Task: estimate the r2SCAN+rVV10 result for the (01-14) surface of Ca5SnTe6 [P-3m1].
Answer: surface energy 0.43 J/m^2

Task: estimate the HSEsol result for Cs3AuI2 [P-3m1].
Answer: volume per atom 44.0 Å³ per atom

Task: estimate the DFT-HSE06 result for Al6CrV4SiO24 [P1].
Answer: calculated Eg 2.78 eV

Q: What does DFT-r2SCAN give for GaTiW3Si8N16 [P-6m2]?
A: The total magnetic moment per atom is 0.00 μ_B/atom.

When SnTe (Fm-3m) is measured, the band gap is 0.2 eV.
Q: What does DFT-HSE06 give for SnTe (tin(II) telluride) [I4/m]?
A: The calculated lowest direct bandgap is 0.24 eV.

Q: What does RPBE give for the (210) surface of MoFeSi [Pnma] (remark: relaxed again to a b axis 9% longer than its try's)?
A: The E_ads(N) from RPBE is -1.16 eV.

Q: What does r2SCAN+D4 give for Bi2O2Te [I4/mmm]?
A: The volume per atom is 20.1 Å³ per atom.

Task: estimate the DFT-r2SCAN result for the (0001) face of Co18Au20Ge3 [P-3] (slab: large).
Answer: adsorption energy E_ads of C at the r2SCAN level 3.73 eV, DFT-r2SCAN CH3 adsorption energy 0.31 eV and ΔE(C*) − ΔE(CH3*) computed with r2SCAN 3.42 eV

Q: What does r2SCAN+rVV10 give for BaSrO2 [R-3m]?
A: The crystal density is 5.64 g cm⁻³, the E_compound − E_competing phases is 22 meV atom⁻¹ and the cohesive energy Ec is 5.38 eV atom⁻¹.

Task: estimate the r2SCANh result for Sr23ThHfTe7O48 [P-1].
Answer: ΔHf -2.65 eV atom⁻¹

Q: What does DFT-r2SCAN give for the (012) face of FeCo3B4 [Pm]?
A: The DFT-r2SCAN H2O adsorption energy is -0.67 eV, the DFT-r2SCAN NH3 adsorption energy is -1.05 eV and the E_ads(H2O) − E_ads(NH3) (r2SCAN) is 0.39 eV.

Task: estimate the r2SCAN+rVV10 result for K2Ca5S2 [P-3m1].
Answer: bulk modulus B0 18 GPa

Q: What does DFT-r2SCAN give for the (22-41) face of YHfTaB6 [P-6m2]?
A: The E_vac − EF is 3.86 eV.

Task: estimate the r2SCAN+rVV10 result for ScGeSe3 [P-31m].
Answer: ΔHf -1.11 eV atom⁻¹

Q: What does the study of adsorption in BEEF-vdW (on RPBE's structures) give for the (210) face of Cu3AsTe4 [Pmn21] (slab: large)?
A: The BEEF-vdW ensemble spread of the H* binding energy is 0.07 eV, the σ(E_ads) of CO from the BEEF-vdW ensemble is 0.12 eV and the σ_BEEF-vdW(ΔE_ads(H) − ΔE_ads(CO)) is 0.14 eV.

Q: What does r2SCANh give for Zn16ReP7N24 [Pm]?
A: The total magnetic moment per atom is 0.00 μ_B/atom.

Task: estimate the DFT-r2SCAN result for the (100) surface of HfTi3N4 [I4/mmm].
Answer: surface energy 1.49 J/m^2

Q: What does DFT-r2SCAN give for Hf5Sb4 [P63/mcm]?
A: The bulk modulus B0 is 118 GPa.

Measurements on Fe3O2(BO3) (low-temperature charge-ordered ludwigite, doubled c, Pnma) find an ordered moment of 3.9 μB (for Fe, 10 K, neutron powder diffraction).
Task: estimate the r2SCAN+U result for Fe3O2(BO3) [P2/m] (remark: the magnetic order is undecided).
Answer: max. atomic moment 4.01 μB, μ_0M_s 0.00 T and energy gain of the FM state over the most stable alternative spin configuration -51 meV per magnetic atom

Measurements on Ga2S3 (γ, F-43m) find an electronic permittivity of 5.8 (298 K, infrared reflectivity).
Task: estimate the DFT-r2SCAN result for hexagonal gallium sesquisulfide.
Answer: r2SCAN-calculated ε_inf 5.46

Q: What does DFT-HSE06 give for SrMg2P2 [P-3m1]?
A: The calculated lowest direct bandgap is 2.99 eV and the calculated band gap with SOC is 2.09 eV.

Q: What does a fit to the RPA's screening (on r2SCAN's bands) give for Zn2(N3)N [Pna21]?
A: The screening wavenumber is 1.34 Å⁻¹.

Q: What does DFT-HSE06 give for Zn4Ta2O9 [Pbcn]?
A: The calculated lowest direct bandgap is 5.19 eV.

Task: estimate the HSEsol result for Ag16Mg8RuSi7Se32 [P-42m].
Answer: volume per atom 24.5 Å³ per atom